Computed values

Formula, Space group, Case, observed, Method, Result
BeNaSb, P4/nmm, -, -, PBE0, calculated band gap 1.70 eV
WTi2Al3, Amm2, +2.4% uniaxial strain along [001], -, SCAN+rVV10, density of states N(E) averaged over approximately E_F ± 0.2 eV 0.643 states/eV per atom
AgBiSe₂, R3m, -, AgBiSe2 (R-3m): volume 24.77 Å³/atom (diffraction), HSE06, atomic volume 31.2 Å³ per atom
MoF6, P-31m, -, -, DSH, calculated E_g (direct) 9.484 eV